[r²SCAN] Ni₂OsIr₃ in #123: heat of formation = 0.04 eV atom⁻¹
[r²SCAN] KCr₂RuO₆ in #20: heat of formation = -1.93 eV atom⁻¹
[r2SCAN+U] K5Co2F12 in C2/m: V/N = 15.8 Å^3/atom
[r2SCAN+U] FeScF6 in R-3: net magnetic moment μ = 0.00 Bohr magnetons per atom
[r²SCAN] NaNbSe2 in P-6m2: theoretical density = 5.52 g cm⁻³, decomposition energy ΔE_d (compound minus competing phases) = 30 meV per atom, crystal binding energy relative to isolated atoms = 4.31 eV atom⁻¹
[r²SCAN] Cu2GeO4 in P4/nmm: maximum on-site magnetic moment = 0.61 Bohr magnetons, magnetic polarization J = 0.00 T, FM stabilisation energy against the most favourable competing order = -63.2 meV per magnetic atom; vs measured: Cu2GeO4 (I41/amd): ordered moment 0.89 μB (for Cu, roughly, at 2 K, by neutron diffraction, on a powder)
[HSE06] orthorhombic BeSiN2 in Pna21: V/N = 8.3 Å^3/atom; vs measured: volume 8.36 Å³/atom (diffraction)
[HSEsol] NaBeSb in P-6m2: net magnetic moment μ = 0.00 Bohr magnetons per atom
[PBE] CaNi₂P₂ in #139: net magnetic moment μ = 0.00 Bohr magnetons per atom
[r2SCAN+rVV10] VWSe₂Cl₂ in #156: net magnetic moment μ = 0.00 Bohr magnetons per atom
[PBE] BaAu₂ in #191: theoretical density = 10.10 g cm⁻³, decomposition energy ΔE_d (compound minus competing phases) = -130 meV per atom, crystal binding energy relative to isolated atoms = 3.42 eV atom⁻¹, D(E_F) = 0.32 per eV per atom
[r²SCAN] ThVN₃ in #161: theoretical density = 9.07 g cm⁻³, decomposition energy ΔE_d (compound minus competing phases) = 5 meV per atom, crystal binding energy relative to isolated atoms = 6.48 eV atom⁻¹
[r²SCAN] Th₄Ir₅Pd₃ in #47: theoretical density = 15.10 g cm⁻³, decomposition energy ΔE_d (compound minus competing phases) = 72 meV per atom, crystal binding energy relative to isolated atoms = 6.83 eV atom⁻¹, D(E_F) = 0.45 per eV per atom
[r2SCAN+rVV10] KInSnS4 in P21/m: calculated band gap = 1.66 eV; vs measured: KInSnS4 (hexagonal): band gap 2.3 eV
[PBE] YCo₄B in #191: net magnetic moment μ = 0.61 Bohr magnetons per atom; vs measured: saturation moment per atom 0.442 μB (CeCo4B type, 4.2 K)
[r2SCAN+U] Ca₂Mo₃O₈ in #186: net magnetic moment μ = 0.00 Bohr magnetons per atom